{"compound": "MgZnO2", "space_group": "P-4m2", "system": "+2% biaxial strain in the (001) plane", "method": "GGA-PBE", "lattice constant a [Å]": 3.350, "lattice constant c [Å]": 4.406, "density [g/cm³]": 4.087, "mean distance to the nearest neighbour [Å]": 1.999, "shortest distance from O to its first shell of neighbours [Å]": 1.993, "longest distance from O to its first shell of neighbours [Å]": 2.017}
{"compound": "Al3PAs2", "space_group": "#119", "method": "mBJ", "remark": "doubtful", "mean electron mass [m_e]": 0.37}
{"compound": "As4SeO", "space_group": "#7", "system": "under 2 GPa", "method": "DFT-LDA", "density of states within about 0.4 eV of the Fermi level [states/eV per atom]": 0.307}
{"compound": "Zn4Ga2O7", "space_group": "P63/mmc", "system": "+1.5% uniaxial strain along [11-20]", "method": "GGA-PBEsol", "energy relative to the unstrained cell [meV/atom]": 0.922, "uniaxial stress, positive in tension [GPa]": 1.826}
{"compound": "ordered Ta1.5Nb0.5O5", "space_group": "#6", "method": "GGA-PBE", "remark": "doubtful", "hole mass (harmonic mean over directions) [m_e]": 2.130}
{"compound": "perovskite thallium manganese trifluoride", "system": "under uniaxial strain of +0.75% in the [001] direction", "method": "DFT-LDA", "net moment [μB/atom]": 0.00}
{"compound": "silver sulfoiodide", "space_group": "#146", "method": "PET-MAD-S 1.6 (machine-learned potential)", "volume [Å³/atom]": 23.9, "experiment": "volume = 23.27 Å³/atom (diffraction)"}
{"compound": "SnGe2SiO8", "space_group": "#10", "system": "-1% (001) biaxial strain", "method": "GGA-PBEsol", "static permittivity": 13.0}
{"compound": "ordered In0.5Ga0.5As", "space_group": "#156", "system": "-1.6% (0001) biaxial strain", "method": "GGA-PBEsol", "volume [Å³/atom]": 24.8}
{"compound": "Hf2TiSiO8", "space_group": "#35", "system": "(100)-plane biaxial strain: +2%, cell clamped out of plane", "method": "AM05", "calculated smallest direct gap [eV]": 2.065}
{"compound": "YMn6Co6", "space_group": "#12", "method": "GGA-PBE", "energy of formation [eV/atom]": -0.05}
{"compound": "ordered W0.5Mo0.5Te2", "system": "2D sheet, in-plane strain: -2.4%, biaxial", "method": "HSE06@PBE", "calculated band gap [eV]": 1.57}
{"compound": "V2Si3C5", "space_group": "#156", "system": "same cell size and shape as W2Si3C5", "method": "GGA-PBEsol", "net moment [μB/atom]": 0.05}
{"compound": "ordered WS0.75Se1.25", "space_group": "#156", "system": "ε = +2.25% along [0001], all other strain components zero", "method": "HSE06@PBE", "calculated band gap [eV]": 1.26}
{"compound": "B2 iron monoaluminide", "system": "(001)-plane biaxial strain: +2%, cell clamped out of plane", "method": "GGA-PBE", "net moment [μB/atom]": 0.38}
{"compound": "Ba2F2ClI", "space_group": "#99", "system": "ε = +1% along [110], all other strain components zero", "method": "r²SCAN", "calculated smallest direct gap [eV]": 5.005}
{"compound": "Ca5Bi3", "space_group": "P63/mcm", "method": "PET-OMAD-S (machine-learned potential)", "volume [Å³/atom]": 31.4}
{"compound": "Li3Te4TaO12", "space_group": "#1", "system": "-1.5% (001) biaxial strain", "method": "GLLB-SC", "mean electron mass [m_e]": 1.23}
{"compound": "EuZnSi", "space_group": "#71", "system": "-0.8% (100) biaxial strain", "method": "GGA-PBEsol", "lattice constant a [Å]": 4.195, "lattice constant b [Å]": 7.228, "lattice constant c [Å]": 8.037, "density [g/cm³]": 6.689, "mean distance to the nearest neighbour [Å]": 2.634, "shortest distance from Eu to its first shell of neighbours [Å]": 3.124}
{"compound": "BaBiO2Cl", "space_group": "Cmcm", "system": "-2% biaxial strain in the (001) plane", "method": "DFT-LDA", "remark": "without LO-TO splitting", "top optical phonon [cm-1]": 561}
{"compound": "SnSi3O8", "space_group": "C2", "method": "rigid-ion Morse (force field)", "volume [Å³/atom]": 14.8}
{"compound": "KGaSiO4", "space_group": "#173", "method": "SCAN", "energy of formation [eV/atom]": -2.60}
{"compound": "TaWSe4", "system": "2D sheet", "method": "GGA-PBE", "density of states within about 0.2 eV of the Fermi level [states/eV per atom]": 0.534}
{"compound": "HfZrC2", "space_group": "P4/mmm", "method": "GGA-PBE", "energy of formation [eV/atom]": -0.97}